DFT results

At the optB88-vdW level, Ga2AlN2P (Imm2) (+2.4% biaxial strain in the (001) plane) shows a calculated band gap of 0.42 eV.

At the r²SCAN+SOC level, SrCaAu2 (Fm-3m) shows an atomic volume of 25.4 A^3/atom.

Experiment gives BeSe (F-43m) a highest zone-centre phonon of 501 cm⁻¹ (film, Raman scattering). According to r²SCAN+D3(BJ), wurtzite BeSe (P63mc) (remark: without LO-TO splitting) has an ω_max(Γ) of 571 1/cm.

According to PET-OMat-S (machine-learned potential), GeSi4C4Sn (P3m1) has a second-order elastic constant C44 of 62.95 GPa, a ν_H of 0.320, a v_L (polycrystal) of 6.989 km s⁻¹, a transverse acoustic velocity v_T in polycrystalline form of 3.594 km s⁻¹ and a Θ_D (elastic) of 505.0 K.

According to DFT-LDA, BSF (P21/m) has a softest optical mode frequency at q = 0 (negative if unstable) of 86.74 1/cm.

At the DD-r²SCANH+SOC level, CsAgF2 (R-3m, no. 166) shows a calculated band gap of 7.06 eV.

At the DFT-LDA level, Ti6Sc2O (P-3m1, no. 164) shows an atomic volume of 15.9 A^3/atom.

At the DFT (PBEsol) level, Bi2Te2O7 (C2/m) (-2% uniaxial strain along [100]) shows an atomic volume of 16.3 A^3/atom.

At the DFT (PBEsol) level, ordered PbGe0.25Sn0.75 (Cmm2, no. 35) shows an atomic volume of 36.4 A^3/atom.

According to DFT (PBEsol), KGaSe3 (Cmc21) has a heat of formation of -0.57 eV atom⁻¹.

At the r2SCAN meta-GGA level, Zn4S2SeTe (C2/m) shows an average Zn-site bond length (6 nearest neighbors) of 2.673 Å.

At the MS-PBEl level, In3AlPSb3 (Amm2, no. 38) shows a heat of formation of -0.14 eV atom⁻¹.

According to r2SCAN meta-GGA, SnGe (P3m1) (at 4.5 GPa) has a calculated band gap of 0.00 eV.

At the DFT (PBEsol) level, CsK3Au2P2 (Pm, no. 6) shows a transverse acoustic velocity v_T in polycrystalline form of 1.312 km s⁻¹ and a Θ_D (elastic) of 142.5 K.

According to AM05, MgYZn2Pb (I-4m2, no. 119) has an atomic volume of 21.2 A^3/atom.

According to MACE-MPA-0 (machine-learned potential), ScIn2AlN4 (Cmmm, no. 65) (at 3 gigapascals) has an atomic volume of 11.3 A^3/atom.

At the r2SCAN meta-GGA level, ordered Mg0.75Zn0.25O (P-6m2, no. 187) (+1% uniaxial strain parallel to [11-20]) shows a strain averaged over the two transverse directions of -0.384 %.

According to HSE06 hybrid DFT, AgCuIn2S2Te2 (C2) has an electron effective mass of 0.11 mₑ.

According to PET-MAD-S 1.6 (machine-learned potential), La3O4At (P4/mmm, no. 123) has a Voigt–Reuss–Hill shear modulus of 30.49 GPa, an aggregate Young's modulus Y (VRH) of 76.12 GPa, a second-order elastic constant C11 of 121.8 GPa, a second-order elastic constant C12 of 51.10 GPa, a second-order elastic constant C13 of 23.07 GPa and a second-order elastic constant C33 of 58.21 GPa.

At the PET-OMAD-S (machine-learned potential) level, LaW2SiGeC (P4mm, no. 99) shows an ω_max(Γ) of the simulation cell of 742.9 1/cm and a ΔE_mix vs. P4/mmm LaW2Si2C and P4/mmm LaW2Ge2C of -7.283 meV atom⁻¹.

According to MS1, Ti7GaN2 (Fm-3m, no. 225) has an atomic volume of 14.2 A^3/atom.

According to r2SCAN meta-GGA, Ca2RhNiZn (Cm, no. 8) has an atomic volume of 19.4 A^3/atom.

According to r2SCAN meta-GGA, ZrMoN (P4/nmm) (at 8 GPa) has an atomic volume of 13.1 A^3/atom.

According to r2SCAN meta-GGA, Tl2HgSiSe4 (I-42m, no. 121) (applied [110]–[001] shear of +2.4%) has a calculated smallest valence-to-conduction band gap at the same k-point of 1.230 eV.